DFT results

[r2SCAN] SrInGa (Pnma): α_sol (flat surface) = 42 %, −ε1/ε2 at 300 nm = 1.18, power reflection coefficient at 300 nm = 66 %, daylight transmittance at a film thickness of 10 nm = 13 %
[r2SCAN, from the optical spectrum] CaNiGeH (P4/nmm), wavelength: 633, thickness: 10: Drude plasma frequency = 4.32 eV
[HSE06] monoclinic InGaO3 (C2/m): calculated minimum direct energy gap = 3.50 eV, mass per unit volume = 6.26 g/cm³, energy above the convex hull of competing phases = -9 meV atom⁻¹; vs lab value: band gap 3.3 eV (β-Ga2O3 type, approximate)
[r2SCAN+rVV10] Cs3BSb2 (P21/c): mass per unit volume = 3.85 g/cm³, energy above the convex hull of competing phases = 166 meV atom⁻¹, cohesive energy = 2.72 eV atom⁻¹
[strained cells' stresses (r2SCAN)] beryllia (BeO) (F4̄3m), temperature: 300, bands: hse06, carriers: holes, doping: 19: longitudinal elastic constant cl (input to AMSET) = 446 GPa
[PBEsol] YCuSi (P6₃/mmc): enthalpy of formation = -0.73 eV atom⁻¹
[HSE06] GaCr₃S₆ (R3): calculated band gap = 1.67 eV
[r2SCAN] zinc blende aluminium phosphide: enthalpy of formation = -0.75 eV atom⁻¹; vs lab value: formation enthalpy -166.5 kJ/mol (single crystal, 298 K)
[r2SCAN+rVV10] Li₅Al₆H₄ (P3̄m1): enthalpy of formation = -0.25 eV atom⁻¹
[PBEsol, harmonic] BiSBr (Pnma): softest optical mode frequency at q = 0 in GGA-PBEsol (negative if unstable) = 25 cm-1, PBEsol maximum zone-center phonon frequency without the nonanalytic term = 273 cm-1, PBEsol-calculated frequency of the lowest-lying cell-doubling phonon (negative for an unstable mode) = 16 cm-1, largest imaginary phonon frequency from PBEsol (shown as negative, 0 if none) = 0 cm-1, highest phonon frequency calculated with PBEsol = 278 cm-1, average phonon wavenumber in GGA-PBEsol = 127 cm-1; vs lab value: highest zone-centre phonon 286.7 cm⁻¹ (Raman spectroscopy)
[r2SCAN+rVV10] NaSrP (P6̄2m): calculated minimum direct energy gap = 1.76 eV
[phonons alone in PBEsol, at 300 K] OsRhIr2Al4 (P4/mmm): electron MFP at 300 K = 61.8 nm